According to DFT (r2SCAN), Ti6Al2C [P-3m1] has a formation energy of -0.47 eV per atom.

At the r²SCAN+D4 level, Zn(OH)2 [P212121] shows a formation energy of -1.30 eV per atom. Measurements on it find a formation enthalpy of -644 kJ/mol, or -1.33 eV/atom (orthorhombic).

At the hybrid DFT (HSE06) level, orthorhombic InZnAsTe [Pmm2] shows a formation energy of -0.44 eV per atom.

According to r²SCAN+rVV10, cubic TbLa<sub>6</sub>Se<sub>8</sub> [Fm-3m] has a formation energy of -2.27 eV per atom.

According to DFT (r2SCAN), hexagonal Al<sub>3</sub>YC<sub>3</sub> [P6<sub>3</sub>/mmc] has a formation energy of -0.43 eV per atom.

At the r²SCAN+rVV10 level, PbCl2-type BaBrCl shows a formation energy of -2.83 eV per atom.

At the DFT (r2SCAN) level, Na2AuSb [Cmcm] shows a formation energy of -0.55 eV per atom.

At the DFT (r2SCAN) level, NiIr2 [Pnma] shows a formation energy of 0.06 eV per atom.

At the PBE0 level, tetragonal HfBa<sub>2</sub>O<sub>4</sub> [I4/mmm] shows a formation energy of -3.25 eV per atom.

At the hybrid DFT (HSE06) level, rhombohedral ordered ZnTe<sub>0.25</sub>S<sub>0.75</sub> [R3m] shows a formation energy of -0.82 eV per atom.

At the DFT (r2SCAN) level, ZrFe4Al [F-43m] shows a formation energy of -0.19 eV per atom.

At the DFT (r2SCAN) level, rhombohedral NbTeSe [R3m] shows a formation energy of -0.77 eV per atom.

According to DFT (r2SCAN), tetragonal Ag<sub>3</sub>Sc<sub>5</sub> [P4/mmm] has a formation energy of -0.19 eV per atom.

According to hybrid DFT (HSE06), monoclinic GaInAg<sub>2</sub>O<sub>4</sub> [P2/m] has a formation energy of -1.15 eV per atom.

At the DFT (r2SCAN) level, orthorhombic SnZn<sub>2</sub>Ni<sub>5</sub> [Cmmm] shows a formation energy of -0.14 eV per atom.

At the r²SCAN+U level, triclinic Sr<sub>2</sub>CoS<sub>3</sub>O<sub>9</sub> [P-1] shows a formation energy of -2.06 eV per atom.

According to r²SCAN+U, Tb3CuO6 [P-1] has a formation energy of -3.13 eV per atom.

According to DFT (r2SCAN), orthorhombic Co<sub>2</sub>Sc<sub>3</sub>Ge<sub>3</sub> [Cmcm] has a formation energy of -0.73 eV per atom.

According to DFT (r2SCAN), Ca2CoIn8 [P4/mmm] has a formation energy of -0.29 eV per atom.

At the HSE06+D3 level, tetragonal SnSbO<sub>2</sub>Cl [I4mm] shows a formation energy of -1.25 eV per atom.

According to DFT (r2SCAN), Nd3Pd6Sb5 [Pmmn] has a formation energy of -0.95 eV per atom.

According to r²SCANh, monoclinic CaGe<sub>4</sub>O<sub>9</sub> [C2] has a formation energy of -2.07 eV per atom.

At the r²SCAN+rVV10 level, orthorhombic YPS [Pnma] shows a formation energy of -1.84 eV per atom.

According to DFT (r2SCAN), hexagonal CoFe<sub>3</sub>Nb<sub>2</sub> [P6<sub>3</sub>/mmc] has a formation energy of -0.04 eV per atom.

At the r²SCAN+U level, rhombohedral CrCuO<sub>2</sub> [R-3m] shows a formation energy of -1.76 eV per atom. In experiments on CrCuO2 (R-3m), the formation enthalpy is -670.8 kJ/mol (delafossite 3R, powder, 298 K, third-law analysis of literature emf data with measured heat capacity).

According to r²SCAN+rVV10, InPF6 [R-3] has a formation energy of -2.66 eV per atom.

According to DFT (r2SCAN), Li3Nb6O11 [P-3m1] has a formation energy of -2.51 eV per atom.

At the DFT (r2SCAN) level, smirnite (Bi<sub>2</sub>O<sub>5</sub>Te) shows a formation energy of -1.27 eV per atom.

At the DFT (r2SCAN) level, rhombohedral HfLaN<sub>2</sub> [R-3m] shows a formation energy of -1.78 eV per atom.

According to r²SCAN+rVV10, monoclinic TiNa<sub>3</sub>Se<sub>3</sub> [C2/m] has a formation energy of -1.28 eV per atom.

At the DFT (r2SCAN) level, tetragonal Th<sub>5</sub>Ge<sub>4</sub>S [I4/m] shows a formation energy of -1.17 eV per atom.

At the r²SCAN+U level, monoclinic RuAu<sub>2</sub>CuO<sub>4</sub> [P2/m] shows a formation energy of -0.69 eV per atom.